DFT results

1. orthorhombic Nb2Sn3 (space group Cmce): HSE03 calculated energy gap 0.0 eV
2. trigonal Lu2O2Se (space group P-3m1), (11-20)-oriented surface, t_film = 5.6 Å: HSE12 calculated energy gap 2.8 eV
3. RbLiRhF6 (space group P312): HLE16 calculated energy gap 0.0 eV
4. tetragonal ordered MgS0.5Se0.5 (space group I-42d): r²SCAN calculated energy gap 3.6 eV
5. Cs2PbZn2S4 (space group C2/m): HSE03+SOC calculated energy gap 2.0 eV
6. monoclinic SrLaCuSe3 (space group P2_1/m), (0 1 0)-oriented surface, t_film = 6.2 Å: HISS+SOC calculated energy gap 2.2 eV
7. orthorhombic Au8AgIn2 (space group Immm), (0 0 1)-oriented surface, t_film = 5.9 Å: r²SCAN calculated energy gap 0.0 eV
8. monoclinic ordered Al2Te1.5S0.5Se (space group Cm): HSE calculated energy gap 2.1 eV
9. schreibersite (Fe2NiP): DFT-LDA calculated energy gap 0.0 eV
10. tetragonal SrSc4Ni5 (space group P4/mmm), (1 1 0)-oriented surface, t_film = 9.0 Å: HSE calculated energy gap 0.0 eV
11. monoclinic HfPt2S3Se3 (space group Cm), sheet, 1L: HSE03 calculated energy gap 1.3 eV
12. monoclinic ordered GaTe0.25Se0.25S0.5 (space group Pm), sheet, 3L: HISS calculated energy gap 2.1 eV
13. hexagonal Fe3Al (space group P6_3/mmc), (0001)-oriented surface, t_film = 10.3 Å: HSE calculated energy gap 0.0 eV; vs measured: bulk Fe3Al (Fm-3m): band gap = 0 eV (metallic, no gap)
14. rhombohedral CuO2Br (space group R-3m), (11-20)-oriented surface, t_film = 7.9 Å: HSE calculated energy gap 0.0 eV
15. rhombohedral NbSn2S6 (space group R-3), sheet, 1L: rMGGAC calculated energy gap 0.0 eV
16. monoclinic WO2Cl2 (space group Cc), sheet, 1L: DFT-LDA calculated energy gap 2.0 eV; vs measured: bulk WO2Cl2 (Cc): band gap = 2.8 eV (UV-vis diffuse reflectance)